Computed values

Ca2Mg2WSb2O12 (C2/m); r2SCAN meta-GGA; crystal density 5.00 g/cm³; energy above the convex hull of competing phases 76 meV/atom; atomization energy per atom 5.33 eV/atom
NaAlS2 (R-3m); HSE06 hybrid DFT; calculated band gap 3.55 eV
Zn2AlSbTe2 (Imm2); r²SCAN+rVV10; magnetic moment per atom 0.00 μB/atom
K2NaCuF6 (Fm-3m); r2SCAN meta-GGA; formation energy from the elements -2.60 eV/atom
AcRuH3 (Pm-3m); PBEsol with the coupling to phonons; electronic specific heat coefficient γ 6.06 mJ/(mol K²)
KCu3S2 (C2/m); HSE06 with spin-orbit coupling; calculated band gap 1.46 eV; vs lab value: band gap 1.46 eV (powder, UV-vis absorption)
RbTlBi2S4 (C2); r2SCAN meta-GGA; electron effective mass 0.47 m_e
YMg3Au4 (Im-3m), wavelength: 633, thickness: 10; PBE, from the optical spectrum; free-carrier plasma energy 6.48 eV
K2BeZnP2 (Pmmn); HSE06 hybrid DFT; magnetic moment per atom 0.00 μB/atom
CsInTe2 (I4/mcm), gap: HSE06, wavelength: 589, thickness: 500; an independent-particle absorption spectrum (r²SCAN+rVV10, shifted to HSE06's gap); calculated absorption onset relative to the band gap 0.80 eV; difference in optical absorption threshold between polarizations 0.09 eV
LiLuO2 (Pnma); r2SCAN meta-GGA (remark: without LO-TO splitting); highest Γ-point phonon frequency 692 1/cm
NaGaS2 (Pna2_1); r2SCAN meta-GGA (remark: without LO-TO splitting); highest Γ-point phonon frequency 395 1/cm
ZnSb2 (P2_12_12_1); r²SCAN+rVV10; magnetic moment per atom 0.00 μB/atom
HfCu2Si2 (I4/mmm); r2SCAN meta-GGA; energy above the convex hull of competing phases 16 meV/atom; total density of states (TDOS) at EF 0.21 per eV per atom
potassium sodium hexafluorosilicate (R3); r²SCAN, of the electrons alone, at long wavelengths; refraction index 1.341; optical birefringence 0.001
La2O2(SO4) (C2/c); r²SCAN+D4; crystal density 5.49 g/cm³; energy above the convex hull of competing phases -130 meV/atom; vs lab value: density 5.58 g/cm³ (X-ray density)